First-principles data

With r2SCAN+rVV10, we obtain for orthorhombic MoTa3Se2S6 [Imm2] an electron occupation of the 5d subshell per tantalum atom of 3.8, an electron occupation of the 4d subshell per molybdenum atom of 5.2, a Mo 4d-band center vs. E_F (occupied states) of -2.74 eV, an electron occupation of the 4p subshell per selenium atom of 4.2, a Se 4p-band center vs. E_F (occupied states) of -3.00 eV and an electron occupation of the 3p subshell per sulfur atom of 4.4.

With r2SCAN+U+rVV10, we obtain for trigonal ordered Rb0.5Li0.5FeI4 [P-3] a T_MFA of 32 K and a Weiss temperature θ_W of -96 K.

Calculations on hexagonal Pt3Mn2Sr [P6/mmm] with r2SCAN meta-GGA yield an elastic modulus c11 of 186 GPa, an elastic modulus c12 of 66.0 GPa, an elastic modulus c13 of 89.6 GPa, an elastic modulus c33 of 246 GPa and an elastic modulus c44 of 55.1 GPa.

With HSE06 hybrid DFT, we obtain for monoclinic Ba5P8 [C2/m] a theoretical minimum direct band gap of 1.68 eV and a theoretical band gap including spin-orbit coupling of 1.46 eV.

Calculations on valentinite (Sb2O3) with GW (G0W0@r2SCAN) yield a theoretical minimum direct band gap of 3.84 eV, a renormalisation factor Z at the valence-band maximum of 0.78, a Z(CBM) of 0.82, a theoretical band gap including spin-orbit coupling of 3.82 eV and a theoretical minimum vertical band gap in the presence of SOC of 3.82 eV. In the lab, it shows an optical gap of 3.3 eV (orthorhombic).

Calculations on hexagonal PdIrLa2P2 [P-6m2] with r2SCAN meta-GGA yield a d_NN(Ir–P) of 2.41 Å, a d_NN(Pd–P) of 2.41 Å and a d_NN(La–Ir) of 3.16 Å.

With r2SCAN meta-GGA, we obtain for monoclinic EuKSiS4 [P2_1/m] a net magnetic moment μ of 0.86 μB/atom.

With r2SCAN meta-GGA, we obtain for trigonal YKF4 [P3_1] an average electron effective mass of 0.60 m0.

With r2SCAN+rVV10, we obtain for triclinic C32H26CoF6N4O6 [P-1] a hole effective mass along a direction 23° from [110] of 8.6 m0 and a hole effective mass along a direction 16° from [1−10] of 29 m0.

With r2SCAN meta-GGA, we obtain for monoclinic V2LiO6H [C2/c] an E_form of -2.25 eV per atom.

Calculations on tetragonal Zn2Sc3 [P4/mmm] with r2SCAN meta-GGA yield a theoretical energy gap of 0.00 eV.

Calculations on orthorhombic Rh2AlBa5O11 [Pnma] with r2SCAN meta-GGA yield an aluminum electric field gradient (V_zz) of -1.81 ×10²¹ V/m², an EFG asymmetry parameter η at the Al site of 0.64, a magnitude of C_Q(Al) of 6.41 MHz and a maximum aluminum nuclear quadrupole resonance (NQR) frequency of 1.80 MHz.

Calculations on tetragonal In3MoZr4 [P4/mmm] with r2SCAN meta-GGA yield a CIE 1976 lightness of 78, a CIELAB a* (+ red, − green) of 0.00, a b* of 1 and a metric chroma C*_ab of 1.

With r2SCAN meta-GGA, we obtain for monoclinic Nb2SnBaO8 [C2/m] a theoretical minimum vertical band gap in the presence of SOC of 4.93 eV.

Calculations on Pd3PtAg2 [P21/m] with r2SCAN meta-GGA yield a CIE 1976 lightness of 84, a CIELAB a* (+ red, − green) of 0.00, a b* of 5 and a metric chroma C*_ab of 5.

Calculations on Sc5Te6 [P-3m1] with r2SCAN+rVV10 yield an electron occupation of the 3d subshell per scandium atom of 1.9, a Sc 3d-band center vs. E_F (occupied states) of -2.83 eV, an electron occupation of the 5s subshell per tellurium atom of 1.7, a Te 5s-band center vs. E_F (occupied states) of -12.21 eV, an electron occupation of the 5p subshell per tellurium atom of 4.7 and a Te 5p-band center vs. E_F (occupied states) of -3.84 eV.

With r2SCAN meta-GGA, we obtain for TaNb5C6 [C2/m] a width of the hyperbolic region of 0.00 eV and a mean imaginary part of the interband dielectric function from 800 to 2500 nm of 17.

Calculations on Sr2MnMoO6 [P1] with HSE06 hybrid DFT yield a magnitude of the largest Mn magnetic moment within atomic spheres of 4.07 μB and a magnitude of the largest Mo magnetic moment within atomic spheres of 0.47 μB. As measured, Sr2MnMoO6 (P21/c) has an ordered moment of 4.17 μB (for Mn, 1.8 K, neutron powder diffraction).

Calculations on CsBa2UO5 [Immm] with r2SCAN+U yield an electron occupation of the 5p subshell per cesium atom of 5.9, a VBM-referenced center of mass of the occupied Cs 5p partial DOS of -8.81 eV, an electron occupation of the 5p subshell per barium atom of 5.9, a VBM-referenced center of mass of the occupied Ba 5p partial DOS of -12.07 eV, an electron occupation of the 6d subshell per uranium atom of 1.6 and a VBM-referenced center of mass of the occupied U 6d partial DOS of -3.63 eV.

With r2SCAN meta-GGA, we obtain for tetragonal Ga3ZnIr4Y2 [P-4m2] a mean imaginary part of the interband dielectric function from 800 to 2500 nm of 30.

Calculations on monoclinic Cd2AgKCl6 [C2/c] with r2SCAN+rVV10 yield an electron occupation of the 3p subshell per potassium atom of 6.0, a VBM-referenced center of mass of the occupied K 3p partial DOS of -11.90 eV, an electron occupation of the 4d subshell per silver atom of 9.9, a VBM-referenced center of mass of the occupied Ag 4d partial DOS of -1.63 eV, an electron occupation of the 4d subshell per cadmium atom of 10 and a VBM-referenced center of mass of the occupied Cd 4d partial DOS of -7.60 eV.

With r2SCAN meta-GGA, we obtain for BaLaPd10 [Pmmm] an average QTAIM atomic volume of Ba of 23.6 Å^3, an average QTAIM atomic volume of La of 20.9 Å^3 and an average QTAIM atomic volume of Pd of 18.2 Å^3.

Calculations on monoclinic Y6GeAs2S3 [C2/m] with r2SCAN meta-GGA yield an elastic modulus c46 of -9.2 GPa.

Calculations on tetragonal OsFr3O4 [I4/mmm] with r2SCAN meta-GGA yield an average electron effective mass of 12.00 m0.

With r2SCAN meta-GGA, we obtain for LaMg2P2 [P-3m1] an imaginary part of the interband dielectric function at 3 eV of 7.5 and an imaginary part of the interband dielectric function at 5 eV of 13.

With r2SCAN+rVV10, we obtain for triclinic Sc6CuBr10 [P-1] a Cu 3d projected DOS at the Fermi level (states/eV per Cu atom) of 0.39, a Sc 3d projected DOS at the Fermi level (states/eV per Sc atom) of 1.01 and a Br 4p projected DOS at the Fermi level (states/eV per Br atom) of 0.026.

With r2SCAN shifted to the HSE06 gap, we obtain for tetragonal Be4SrLi2O6 [P4/ncc] an absorption threshold for vertical transitions at α = 1 μm⁻¹ of 7.46 eV, a theoretical onset–gap separation (E_onset − E_gap) of 0.21 eV, an absorption threshold for vertical transitions at α = 10 μm⁻¹ of 7.87 eV, a coefficient of direct absorption for 589 nm light of 0.00 per μm and a maximum theoretical PV efficiency for a 0.5-micrometer-thick absorber (direct absorption only) of 0.0 %.

With r2SCAN meta-GGA, we obtain for hexagonal Al3Ga2Ba3 [P6_3/mmc] a gallium electric field gradient (V_zz) of -3.34 ×10²¹ V/m², an EFG asymmetry parameter η at the Ga site of 0.00, a magnitude of C_Q(Ga) of 13.8 MHz, a maximum gallium nuclear quadrupole resonance (NQR) frequency of 6.90 MHz, an aluminum electric field gradient (V_zz) of 0.89 ×10²¹ V/m² and an EFG asymmetry parameter η at the Al site of 0.24.

Calculations on BaSrCrSnO6 [F-43m] with r2SCAN+U yield a d_NN(Cr–O) of 1.93 Å, a d_NN(Sn–O) of 2.05 Å, a d_NN(Ba–O) of 2.82 Å and a d_NN(Sr–O) of 2.82 Å.

Calculations on Ru-99 Mossbauer data on tetragonal RuVTa [I4mm] with r2SCAN meta-GGA yield a ruthenium isomer shift referenced to metallic ruthenium of 0.03 mm/s, an eQV_zz(Ru) of -0.22 mm/s, a ruthenium electric field gradient (V_zz) of -2.87 ×10²¹ V/m² and an EFG asymmetry parameter η at the Ru site of 0.00.

Calculations on La2AgInTe5 [Cmc21] with HSE06 hybrid DFT yield a theoretical minimum direct band gap of 1.26 eV, a theoretical band gap including spin-orbit coupling of 1.00 eV and a theoretical minimum vertical band gap in the presence of SOC of 1.02 eV.

With r2SCAN+rVV10, we obtain for cubic ordered In0.75Ga0.25Sb [P-43m] an EFG asymmetry parameter η at the Sb site of 0.00, a magnitude of C_Q(Sb) of 48.6 MHz and a maximum antimony nuclear quadrupole resonance (NQR) frequency of 14.6 MHz.